Computed values

According to DFT-r2SCAN, Cu2 La1 O4 (space group C2/c) (remark: the magnetic order is undecided) has a largest local moment of 0.56 Bohr magnetons, a saturation magnetization of 0.00 T and an energy gain of the FM state over the most stable alternative spin configuration of 0.0 meV per magnetic atom.
At the DFT-PBE level, F6 Pb1 Zn1 (space group R-3) shows a net spin moment of 0.00 μB/atom.
According to DFT-r2SCAN, La9Ni2Te8 (space group C2/m) (no spin) has an atomic volume of 31.9 Å³/atom.
According to PBE0, BeHfF6 (space group Fm-3m) has a computed bandgap of 10.47 eV.
At the DFT-r2SCAN level, AgSO4 (space group Ibam) shows a largest local moment of 0.39 Bohr magnetons, a saturation magnetization of 0.00 T and an energy gain of the FM state over the most stable alternative spin configuration of -54 meV per magnetic atom.
At the DFT-r2SCAN level, RbLiZrF6 (space group Immm) shows an atomic volume of 15.2 Å³/atom.
At the the Hubbard-I limit (on PBEsol, with multiplets scaled to measurement) level, Li10 Sm2 Zn3 (space group I4/mmm) shows a valency of the f-element ion within the Hubbard-I approximation of 3 and a Hubbard-I excitation energy for fⁿ → fⁿ⁺¹ + valence-band hole of 0.7 eV.
At the DFT-HSE06 level, Pt3 Rb2 Te4 (space group Fmmm) shows a computed bandgap of 1.39 eV.
According to HSEsol, Au2 Cl6 Fr1 K1 (space group P1) has a computed smallest valence-to-conduction band separation at the same k-point of 2.16 eV, a bandgap calculated with spin–orbit coupling (SOC) of 1.93 eV, a mass density of 4.68 g/cm3 and an E<sub>hull</sub> (compound itself excluded from the hull) of 14 meV per atom.
According to DFT-HSE06, Bi1 F1 O2 Pb1 (space group P4/nmm) has a computed bandgap of 2.89 eV.
At the r²SCAN+rVV10 level, Ba1 Ca1 I3 (space group Cmc2<sub>1</sub>) shows an atomic volume of 40.6 Å³/atom.
According to DFT-PBE, pyrite-type SnO<sub>2</sub> has an enthalpy of formation of -1.51 eV atom⁻¹. As measured, SnO2 (tetragonal, P42/mnm) has a formation enthalpy of -581 kJ/mol (293 K).